First-principles data

NaFeS2 (Pbca) by DFT-r2SCAN → atomic volume 22.3 Å3/atom; vs lab value: NaFeS2 (I222): volume = 22.84 Å³/atom (diffraction)